Computed values

C$_{26}$H$_{18}$N$_4$Ni in Cmc2$_1$, at p = 2 GPa by hybrid DFT (HSE06) → computed smallest direct gap 2.105 eV
Ta$_2$Nb$_2$C$_5$ in Cm, (001) in-plane biaxial strain of +2.4% by optB88-vdW → D(E) averaged from about 0.2 eV below to about 0.2 eV above E$_F$ 0.401 states/eV per atom
Ru$_4$Al$_5$Ge in Cmmm by rMS-RPBEl → D(E) averaged from about 0.2 eV below to about 0.2 eV above E$_F$ 0.207 states/eV per atom
Sr$_2$BiPO$_6$ in Cmc2$_1$ by hybrid DFT (HSE06) → computed smallest direct gap 4.436 eV
BeMg$_2$SeTe$_2$ in Imm2, (010) in-plane biaxial strain of +1.2% by HSEsol → computed smallest direct gap 2.510 eV, median ħω of optical transitions 6.012 eV
WAu$_3$ in P6$_3$/mmc by WC → D(E) averaged from about 0.2 eV below to about 0.2 eV above E$_F$ 0.893 states/eV per atom
W$_4$SeTe$_7$ in P3m1 by rSCAN (remark: doubtful: it includes the strain energy of another functional's geometry) → enthalpy of formation -0.14 eV/atom
Sn6Ge5Si in P3m1, -1.6% biaxial strain in the (0001) plane by SevenNet-l3i5 (machine-learned potential) → strain energy 3.300 meV/atom, mean in-plane stress σ$_∥$ (positive = tensile) -1.127 GPa
LaPd$_2$Zn$_2$ in I4/mmm by LAK → D(E) averaged from about 0.2 eV below to about 0.2 eV above E$_F$ 0.459 states/eV per atom
Pb$_2$Hg$_2$SSe$_3$ in R3m by DFT (PBEsol) (remark: without LO-TO splitting) → ω$_{max}$(Γ) 181 cm-1
Hg$_2$Zn$_3$S$_5$ in R3m by Stillinger-Weber (force field) → average volume per atom 21.8 Å³ per atom
Nb5Si3 in I4/mcm, at 8 GPa by DFT (r2SCAN) → average volume per atom 15.5 Å³ per atom [lab value: Nb5Si3 (I4/mcm) at ambient pressure: volume 16.03 Å³/atom (diffraction)]
BaMg2Hg3O6 in C2/m by GW (G₀W₀@PBE) → computed smallest direct gap 3.296 eV
Sn2SeTe, sheet, -2.4% biaxial strain in its plane by DFT (PBEsol) → electron affinity (EA) 3.59 eV
W$_2$MoVTe$_8$ in P3m1, (0001) in-plane biaxial strain of +0.75% by r²SCAN+rVV10 → magnetic moment 0.08 μB/atom
C$_6$H$_{22}$Br$_4$N$_2$Sn in P$\bar{1}$, in the unit cell of C$_6$H$_{22}$Cl$_4$N$_2$Sn by DSH → computed energy band gap 6.81 eV